Calculated properties

r2SCAN predicts that SnSiO4 (Cmcm) has a bulk modulus B$_{0}$ of 117 GPa.
RPBE predicts that the (110) surface plane of Al1 Fe2 Mo1 (Fm$\bar{3}$m) (remark: on (110), next to Fe and Mo) has a dissociative chemisorption energy of H$_{2}$O with fragments on neighbouring sites at the RPBE level of -0.83 eV.
r2SCAN gives a dilute solid solution of palladium in bcc tungsten an enthalpy of solution of Pd substituting for W of 1.49 eV, an enthalpy of solution of Pd substituting for W at the solubility limit of 1.61 eV and a volume change per Pd atom substituting for W of -0.6 Å³.
r2SCAN predicts that a dilute solid solution of lead in B16 Nb15 Pb1 (Cmm2) has an impurity solution enthalpy of 5.38 eV, an enthalpy of solution of the dopant at saturation of 5.38 eV, a change in supercell volume induced by a single dopant atom of 5.4 Å³ and a solute-vacancy binding energy of 1.66 eV.
r2SCAN predicts that Sc4Ir3Zn (I4/mmm) has a shear modulus of 64 GPa and an E of 169 GPa.
r2SCAN predicts that the (001) surface plane of C1 Cr2 Si2 Th1 (P4/mmm) has a surface energy per unit area of 1.89 J/m^2.
r2SCAN+rVV10 predicts that trititanium pentoxide (C2/m) has a shear modulus of 83 GPa and an E of 216 GPa.
the study of doping limits (r2SCAN, against HSE06's band edges) predicts that Li2 O9 W2 Zn2 (P$\bar{3}$c1) has an E$_{F}$ − E$_{V}$ at the p-type doping limit of 2.17 eV.
r2SCAN+rVV10 gives stannite copper cadmium tin selenide (I$\bar{4}$2m) a formation energy per atom of -0.43 eV atom⁻¹.
r2SCAN+rVV10 predicts that the (10$\bar{2}$) surface plane of C2 Hf3 O1 (C2/m) has a vacuum work function of 2.61 eV.
r2SCAN predicts that ordered Mg$_{0.25}$Cd$_{0.75}$CO$_{3}$ (R$\bar{3}$) has a formation energy per atom of -1.69 eV atom⁻¹.
the study of a defect (r2SCAN, against HSE06's band edges) gives Cu in an interstitial position in ordered In$_{0.5}$GaAl$_{0.5}$O$_{3}$ (C2/c) a defect formation enthalpy at mid-gap E$_{F}$ under the growth conditions most favourable to the defect of 1.55 eV and a Cu_i formation energy (E$_{F}$ at midgap, elemental Cu reference) of 1.55 eV.
r2SCAN+rVV10, against HSE06's band edges predicts that F in an interstitial position in Hg2 Se3 Zn1 (Cc) has a donor CTL below the CB minimum of 0.24 eV, an acceptor level above the VBM of 0.33 eV and a min(E$_{T}$ − E$_{V}$, E$_{C}$ − E$_{T}$) for the deepest defect level of 0.24 eV.
RPA, on RPBE's structures predicts that the (010) surface plane of Al2 Ni1 Sc1 (Cmcm) has a RPA adsorption energy of H of -0.45 eV, an E$_{ads}$^RPA(CO) of -1.36 eV and a RPA relative adsorption energy E$_{ad}$(H) − E$_{ad}$(CO) of 0.91 eV.
the study of a defect (r2SCAN, against HSE06's band edges, with one trapped carrier's self-interaction removed) gives As replacing S in Be1 S2 Zn1 (R3m) a defect formation enthalpy at mid-gap E$_{F}$ under the growth conditions most favourable to the defect of 0.60 eV and a ΔH$_{f}$ of the defect at E$_{F}$ = E$_{VBM}$ + E$_{g}$/2 on its energetically preferred site, in its most favorable growth limit of 0.60 eV.
r2SCAN predicts that a neutral N vacancy defect in N4 Y3 Zr2 (P$\bar{3}$m1) (N-rich conditions) has a formation energy E$_{f}$ of 4.19 eV.
r2SCAN gives Ag4 Cd8 Rb1 (I4/mmm) a formation energy per atom of -0.04 eV atom⁻¹.
r2SCAN gives Ca5Pd2Bi (I4/mcm) a D$_{calc}$ of 4.52 g/cm3, an E$_{compound}$ − E$_{competing}$ phases of 18 meV atom⁻¹, an energy of cohesion of 3.34 eV atom⁻¹ and a DOS(E$_{F}$) of 0.52 per eV per atom.
r2SCANh predicts that Ca7 Cu1 O48 Pd8 Te8 (P$\bar{1}$) (remark: the magnetic order is undecided) has a net spin moment of 0.01 Bohr magnetons per atom.
r2SCAN+rVV10 predicts that La1 Sc2 Te4 (Cmcm) has a formation energy per atom of -1.57 eV atom⁻¹.
r2SCAN+U gives Mn2 O8 Sn3 (C2/m) a bulk modulus B$_{0}$ of 131 GPa.
r2SCAN+rVV10 gives the (101) surface plane of Ba1 Tl8 (I4/mmm) a vacuum work function of 3.67 eV.
G0W0 with spin-orbit coupling gives Au2 Cd1 S2 Se2 Si1 (C2) a calculated band-gap energy of 2.79 eV.
r2SCAN gives C3 Ta2 Ti2 (C2/m) a D$_{calc}$ of 9.82 g/cm3, an E$_{compound}$ − E$_{competing}$ phases of 50 meV atom⁻¹, an energy of cohesion of 7.72 eV atom⁻¹ and a DOS(E$_{F}$) of 0.29 per eV per atom.
r2SCAN+rVV10 gives the (130) surface plane of As5 Sr8 Te1 (I$\bar{4}$) a surface energy per unit area of 0.74 J/m^2.
HSE06 gives As1 Mg2 N3 (Cmc2$_{1}$) a calculated minimum vertical gap between the valence and conduction bands of 4.25 eV and a calculated band gap including spin-orbit coupling of 4.15 eV.
r2SCAN gives Mg2Pd5Tl (Pbam) a D$_{calc}$ of 10.13 g/cm3, an E$_{compound}$ − E$_{competing}$ phases of -24 meV atom⁻¹, an energy of cohesion of 3.78 eV atom⁻¹ and a DOS(E$_{F}$) of 0.21 per eV per atom.
HSE06 gives Ho3 O6 Sc1 (Ia$\bar{3}$) (remark: without spin-orbit coupling) a smallest vertical energy difference, up to 5 eV, between the electron band and the next band near the conduction band edge in HSE06 of 0.71 eV.
Measurements on InTe (Fm-3m) find a volume of 29.22 Å³/atom (diffraction). HSE06+D3 predicts that InTe (R3m) has a cell volume per atom of 33.9 Å³ per atom.
r2SCAN gives the (0001) surface plane of chromium aluminum carbide MAX phase (P6$_{3}$/mmc) (remark: on the Cr side of (0001), with the saddle 0.50 eV below the gas) a kinetic barrier to dissociative adsorption of H$_{2}$O gas with the r2SCAN meta-GGA of 0.00 eV.
r2SCAN predicts that the (110) surface plane of Ni5 P2 Sr1 (Immm) has a vacuum work function of 3.15 eV.
r2SCAN gives Mn2FeCo (F-43m) a shear modulus of 54 GPa and an E of 142 GPa.